Calculated properties

| Formula | Space group | System | Functional | Remark | Result | experiment |
|---|---|---|---|---|---|---|
| monoclinic Ba₄I₄Po | C2/m, #12 | - | mBEEF | - | mean density of states in a window of roughly ±0.4 eV centred on E_F 0.452 states/eV per atom | - |
| Zr5NbB3C2 | C2/m | - | DFT-PBEsol | - | mean density of states in a window of roughly ±0.4 eV centred on E_F 0.411 states/eV per atom; enthalpy of mixing ΔH_mix from the C2/m end members Zr₅NbC₅ and Zr₅NbB₅ -28.87 meV/atom | - |
| Hf₂S₁₀SnTi₂ | - | two-dimensional crystal | DFT-PBEsol | - | calculated largest energy gap near the Fermi level 0.552 eV; calculated energy gap between occupied and unoccupied states 0.552 eV | - |
| tetragonal In₄Pd₅Zr | P4/mmm, #123 | - | PET-OMat-S (machine-learned potential) | - | shear modulus (VRH average) 25.73 GPa; Hill Young's modulus E_H 71.12 GPa; second-order elastic constant C11 115.9 GPa; second-order elastic constant C12 95.57 GPa; second-order elastic constant C13 88.11 GPa; second-order elastic constant C33 126.9 GPa | - |
| rhombohedral C₃Ta₃W | R3m, #160 | (112̄0) surface, 6.1 Å thick layer | v2-sregTM | - | mean density of states in a window of roughly ±0.2 eV centred on E_F 0.657 states/eV per atom | - |
| tetragonal AlPd₃ | I4/mcm, #140 | (101) surface, 6.7 Å thick layer | HISS | - | calculated band gap 0.0 eV | - |
| Sr2Cu3O5 | Cmmm | (100) surface, 7.8 Å film | DFT-HSE06 | doubtful: it includes the strain energy of another functional's geometry | surface energy per unit area 0.8 J m⁻² | - |
| orthorhombic Br₅CsMgRb₂ | Immm, #71 | neutral Br vacancy (V_Br) (next to 2 Mg), supercell of 36 atoms | DFT-r2SCAN | - | calculated largest energy gap near the Fermi level 3.271 eV; calculated energy gap between occupied and unoccupied states 0.667 eV | - |
| rhombohedral AuCu₂Sn₃ | R3̄, #148 | (112̄0) surface, 10.9 Å thick layer | HSEsol | - | mean density of states in a window of roughly ±0.2 eV centred on E_F 0.324 states/eV per atom | - |
| orthorhombic Pd₂S₃ | Pmmn, #59 | neutral H interstitial defect (Hᵢ), 30-atom simulation cell, Pd-rich chemical potentials | HSE06+D3(BJ) | doubtful: it includes the strain energy of another functional's geometry | ΔE_f 1.4 eV | - |
| CaSnO3 | R-3 | - | RS-DDH | - | calculated largest energy gap near the Fermi level 5.843 eV; calculated energy gap between occupied and unoccupied states 5.843 eV | band gap 4.4 eV (powder, optical absorption) |
| hexagonal PbSe | P6₃/mmc, #194 | - | BLYP | doubtful: it includes the strain energy of another functional's geometry | ΔE_f -0.6 eV per atom | PbSe (clausthalite, Fm-3m): formation enthalpy -24.6 kcal/mol |